B2 AlPd (Pm-3m, No. 221)
functional: DFT-r2SCAN
a-axis length: 3.052 Å
density: 7.796 g cm⁻³
⟨dNN⟩: 2.643 Å
average bond length from Pd to its 8 closest atoms: 2.643 Å
observed: a = 3.046 Å (CsCl type (B2), high-temperature form, X-ray diffraction), density 7.812 g/cm³ (cubic, phase stable above 1128 K, X-ray)

A15 PtNb3
functional: DFT-PBEsol
formation energy per atom: -0.43 eV atom⁻¹

PtLaSi3 (I4mm, No. 107)
functional: DFT-r2SCAN
density of electronic states g(E) within roughly 0.2 eV on either side of the Fermi level: 0.265 states/eV per atom

AgTlTe (Pnma), +1.6% biaxial strain in the (001) plane
functional: DFT-r2SCAN
atomic volume: 28.7 Å³ per atom
observed: unstrained AgTlTe (Pnma): volume 27.44 Å³/atom (diffraction)

Al3GaAs2PSb (Pm, No. 6), +0.5% biaxial strain in the (001) plane
functional: DFT-PBEsol
remark: without LO-TO splitting
highest phonon wavenumber at q = 0 (without LO–TO splitting): 402 cm^-1

Al3InAs3Sb (P3m1, No. 156)
functional: DFT (LDA)
electron band mass: 0.08 mₑ

HgGeS (P3m1, No. 156)
functional: BEEF-vdW
K0: 12 GPa

AuCrHf2C (P4/mmm, No. 123), at 4 GPa
functional: DFT-HSE06
density of electronic states g(E) within roughly 0.2 eV on either side of the Fermi level: 0.372 states/eV per atom